Computed values

baddeleyite (zirconia)
functional: r2SCANh
average volume per atom: 11.7 Å^3/atom
expt.: volume = 11.72 Å³/atom (diffraction)

hcp terbium (P6₃/mmc, no. 194)
functional: PBEsol, at 300 K with vibrations, on the crystal relaxed again in that
average volume per atom: 30.6 Å^3/atom
expt.: volume = 32.13 Å³/atom (diffraction)

β-nickel monoaluminide
functional: revPBE
average volume per atom: 12.3 Å^3/atom
expt.: volume = 11.96 Å³/atom (diffraction)

orthorhombic holmium orthoferrite
functional: DFT-r2SCAN
average volume per atom: 11.1 Å^3/atom
expt.: volume = 11.22 Å³/atom (diffraction)

monoclinic CoLi₃MnNiO₆ (C2, no. 5)
functional: r2SCAN+rVV10
average volume per atom: 8.2 Å^3/atom

MAX-phase CGeV₂
functional: RPBE
average volume per atom: 12.2 Å^3/atom

hexagonal P4O10 (R3c)
functional: vdW-DF-cx
average volume per atom: 14.8 Å^3/atom
expt.: volume = 14.48 Å³/atom (diffraction)

NaCl-type indium monotelluride
functional: revPBE+D3
average volume per atom: 29.1 Å^3/atom
expt.: volume = 29.22 Å³/atom (diffraction)

cubic CeRh₃ (Pm3̄m, no. 221)
functional: optB86b-vdW
average volume per atom: 16.4 Å^3/atom
expt.: volume = 16.28 Å³/atom (diffraction)

RbAuI3 (C2/m)
functional: revTPSS
average volume per atom: 41.9 Å^3/atom
expt.: volume = 40.85 Å³/atom (295 K, diffraction)

cubic Laves phase Al₂Sc
functional: DFT-r2SCAN
average volume per atom: 17.9 Å^3/atom

monoclinic Pt₃Ta (P2₁/m, no. 11)
functional: DFT-PBE
average volume per atom: 15.9 Å^3/atom
expt.: volume = 15.35 Å³/atom (diffraction)